Calculations on AlGa4Sb5 (Imm2) ([001]–[010] shear strain: +4.5%) with MN15-L yield a computed direct band gap of 0.902 eV. Experimentally, Al0.2Ga0.8Sb (alloy, F-43m) has a band gap of 0.94 eV (300 K, cast ingot, p-type 8.6e17 to 2.8e18 cm-3, optical).
Calculations on Al4AsSb3 (Amm2) (under 2 GPa pressure) with DD-RSH-CAM yield a computed direct band gap of 1.100 eV.
Calculations on Zn3Cd2Te5 (I-4m2) with r2SCAN+rVV10 yield a computed direct band gap of 1.382 eV. In the lab, Cd0.4Zn0.6Te (alloy, zinc blende, F-43m) shows an optical gap of 1.7 eV (film, direct; thermally evaporated, annealed at 400 C in Ar, UV-VIS-NIR spectroscopy).
Calculations on CdCN2 (R-3m) ([11-20]–[1-100] shear strain: +2.4%) with r2SCAN+D3(BJ) yield a computed direct band gap of 2.803 eV.
With DFT-HSE06, we obtain for cubic Mg2Si (+2% [111] uniaxial strain) a computed direct band gap of 2.350 eV, a ΔE vs. the undeformed cell of 2.914 meV per atom and a uniaxial tensile stress (negative in compression) of 2.178 GPa. As measured, unstrained Mg2Si (antifluorite, Fm-3m) has a smallest direct gap of 2.27 eV (E0 transition at k = 0, tentative assignment, electroreflectance).
With DD-RSH-CAM, we obtain for chalcopyrite SnMgP2 (+3.6% [110] uniaxial strain) a computed direct band gap of 1.968 eV.
With DFT (LDA), we obtain for AlInO3 (C2/m) a computed direct band gap of 1.997 eV.
With r2SCANh, we obtain for ZnGeO3 (Amm2) (+2.4% uniaxial deformation along [010], cell otherwise fixed) a computed direct band gap of 2.957 eV.
Calculations on Al5PAs3Sb (Imm2) with DFT-r2SCAN yield a computed direct band gap of 1.477 eV.
Calculations on LiRb4H5 (R-3m) with GW (G0W0 from r2SCAN) yield a computed direct band gap of 5.265 eV.
Calculations on Al3NAs2 (I-4m2) (under 4 GPa pressure) with HSEsol yield a computed direct band gap of 1.044 eV.
Calculations on Sc2ZnHfO6 (R3) with DD-r2SCANH yield a computed direct band gap of 7.082 eV.
Calculations on trigonal ZrLi2F6 with B1WC yield a computed direct band gap of 8.895 eV.
Calculations on HgSn4S5 (R-3m) with DFT-HSE06 yield a computed direct band gap of 0.208 eV.
With DFT-HSE06, we obtain for In2Y2BN5 (R-3m) a computed direct band gap of 1.799 eV.
Calculations on irarsite (IrAsS) (P213) with DD-r2SCANH yield a computed direct band gap of 2.815 eV.
Calculations on AgScS2 (P3m1) with DFT-HSE06 yield a computed direct band gap of 3.086 eV.
Calculations on CdMg3Te4 (P-43m) with DFT-r2SCAN yield a computed direct band gap of 2.399 eV. In the lab, CdMg3Te4 (alloy, F-43m) shows a band gap of 2.8 eV (film).
Calculations on HgMg3Te4 (P-43m) (under 2 GPa pressure) with DFT-HSE06 yield a computed direct band gap of 2.069 eV.
With PBE0, we obtain for RhNaS2 (P-3m1) (+2% uniaxial deformation along [11-20], cell otherwise fixed) a computed direct band gap of 2.946 eV.
With DFT-HSE06, we obtain for AlGa4BN6 (R3) (under 8 GPa pressure) a computed direct band gap of 4.358 eV.
Calculations on Sc2Ag2S3Se (C2) (biaxially strained by +1% in the (001) plane) with DFT-HSE06 yield a computed direct band gap of 3.056 eV.
With B1WC, we obtain for Li3SbS4 (I-42m) a computed direct band gap of 3.352 eV.
Calculations on Pb5Se4Te (R-3m) (biaxially strained by +2% in the (0001) plane) with HISS+SOC (remark: doubtful: the gap is so narrow that the bands may be crossed or inverted) yield a computed direct band gap of 0.298 eV.
With WC, we obtain for wurtzite ZnS (P6_3mc) a computed direct band gap of 2.127 eV. As measured, it has a band gap of 3.91 eV (2H, 2 K, gap at Gamma).
With DFT-HSE06, we obtain for Sn2CdI6 (C2/m) (-1% [100] uniaxial strain) a computed direct band gap of 2.544 eV.
Calculations on TeSe3O12 (P2) with WC yield a computed direct band gap of 1.034 eV.
With MGGAC, we obtain for Sr4BaO5 (I4/mmm) a computed direct band gap of 2.871 eV.
Calculations on HgMgTe2 (P-4m2) (biaxially strained by -1% in the (001) plane) with DFT-HSE06 yield a computed direct band gap of 1.373 eV, a ΔE vs. the undeformed cell of 0.908 meV per atom and an average of the two in-plane principal stresses (tension taken as positive) of -0.423 GPa.
Calculations on CsLi2I3 (P-4m2) (under 4 GPa pressure) with DFT-HSE06 yield a computed direct band gap of 4.978 eV.
With DFT-r2SCAN, we obtain for RuTiTe (F-43m) a computed direct band gap of 1.643 eV.
Calculations on CdAg2SiS4 (Pmn2_1) (biaxially strained by -1.2% in the (010) plane) with DFT-PBEsol yield a computed direct band gap of 1.044 eV. Experiment gives unstrained CdAg2SiS4 (Pmn21) a band gap of 2.56 eV (powder, diffuse reflectance).